DFT results

With r2SCAN+rVV10, we obtain for rock-salt KCl (Fm-3m) an average volume per atom of 30.3 Å³ per atom. In the lab, it shows a volume of 31.08 Å³/atom (298 K, diffraction).

With DFT-r2SCAN, we obtain for 2H-AlAuO₂ (No. 194) a CB to CB+1 separation ΔE at the CBM k-point of 1.74 eV, a closest approach in energy of the top valence band to the next lower band around the VBM of 0.00 eV, an effective hole mass mh* along the direction of smallest mass of 0.72 m0, a highest hole effective mass in any crystal direction of 3.39 m0, an abs(Ev↑ − Ev↓) of 0.00 eV and an energy separation to the next band at the valence band maximum of 0.21 eV.

Calculations on Al₂SmZn₂ (No. 139) with DFT-r2SCAN yield an average volume per atom of 18.6 Å³ per atom.

Calculations on CeFe6Ga6 (Immm) with DFT-r2SCAN yield a density of 7.84 g/cc, an energy relative to the most stable decomposition products of 31 meV per atom, a cohesive energy per atom of 4.01 eV per atom and an electronic density of states at the Fermi level N(EF) of 0.55 per eV per atom.